* Sc5C3N [P63mc, no. 186], +3% shear strain between [0001] and [1-100]: DFT (PBEsol) (remark: doubtful: differences from other cells or methods may come from unequal k-meshes, smearings or other settings; without LO-TO splitting) top optical phonon 636 cm-1
* NaAg2ScCl6 [R-3], -2% uniaxial strain along [1-100]: r2SCAN meta-GGA (remark: without LO-TO splitting) top optical phonon 286 cm-1
* high-pressure clinoenstatite (MgSiO3) [C2/c], at 4 GPa: DFT (PBEsol) (remark: without LO-TO splitting) top optical phonon 1068 cm-1; vs measured: MgSiO3 (R-3) at ambient pressure: highest zone-centre phonon 802 cm⁻¹ (powder, 293 K, Raman spectroscopy)
* FeRuTiSc [F-43m, no. 216]: DFT (PBEsol) (remark: without LO-TO splitting) top optical phonon 288 cm-1
* monoclinic NbInO4, +3% shear strain between [100] and [010]: r2SCAN meta-GGA (remark: without LO-TO splitting) top optical phonon 809 cm-1; vs measured: unstrained NbInO4 (P2/c): highest zone-centre phonon 817 cm⁻¹ (powder, Raman spectroscopy)
* GeSi9C2 [Pmm2], +1.6% uniaxial strain along [100]: r2SCAN meta-GGA (remark: without LO-TO splitting) top optical phonon 624 cm-1
* Cd5ZnMgTe7 [Cm, no. 8], at 4 GPa: DFT (PBEsol) (remark: without LO-TO splitting) top optical phonon 289 cm-1
* WMoPt4 [P4/mmm]: DFT (PBEsol) (remark: without LO-TO splitting) top optical phonon 237 cm-1
* Sc3GaN4 [Pmmm]: r2SCAN meta-GGA (remark: without LO-TO splitting) top optical phonon 664 cm-1
* CN2OS2 [P212121, no. 19], at 4 GPa: rVV10 (remark: without LO-TO splitting) top optical phonon 2145 cm-1
* Cu2ZnBr4 [P-42m], at 3 GPa: PET-OMAD-S (machine-learned potential) (remark: without LO-TO splitting) top optical phonon 226 cm-1
* CdMn3N [Pm-3m, no. 221], on the lattice of Mn3ZnN: PET-OMat-S (machine-learned potential) (remark: without LO-TO splitting) top optical phonon 606 cm-1
* Hf2TaS3Te3 [P3m1]: rVV10 (remark: without LO-TO splitting) top optical phonon 303 cm-1
* InHgNO [Pmc21, no. 26]: MACE-MPA-0 (machine-learned potential) (remark: without LO-TO splitting) top optical phonon 510 cm-1
* ordered Cd0.2Hg0.8S0.2Te0.8 [Imm2, no. 44]: r2SCAN meta-GGA (remark: without LO-TO splitting) top optical phonon 228 cm-1
* TaHf2YO8 [I-4m2, no. 119]: DFT (PBEsol) (remark: doubtful: two programs disagree under PBEsol; without LO-TO splitting) top optical phonon 893 cm-1
* BaLaAgS3 [Cmcm]: r2SCAN meta-GGA (remark: without LO-TO splitting) top optical phonon 267 cm-1
* ZrSnBr6 [R-3, no. 148]: HSEsol (remark: without LO-TO splitting) top optical phonon 204 cm-1
* NaGeO6I [P312, no. 149]: SevenNet-0 (machine-learned potential) (remark: without LO-TO splitting) top optical phonon 636 cm-1
* Be2KBO3F2 [R32, no. 155]: DFT (PBEsol) (remark: without LO-TO splitting) top optical phonon 1298 cm-1
* Bi2Mn2Ca [P21/m, no. 11]: PET-OMat-S (machine-learned potential) (remark: not the ground state; without LO-TO splitting) top optical phonon 198 cm-1
* CuBiOS [P4/nmm, no. 129]: r2SCAN meta-GGA (remark: without LO-TO splitting) top optical phonon 444 cm-1
* MoNb3S8 [R3m, no. 160], -3% biaxial strain in the (0001) plane: r2SCAN+D3(BJ) (remark: without LO-TO splitting) top optical phonon 414 cm-1
* AlWTi [I4mm, no. 107]: HSE06 hybrid DFT (remark: without LO-TO splitting) top optical phonon 344 cm-1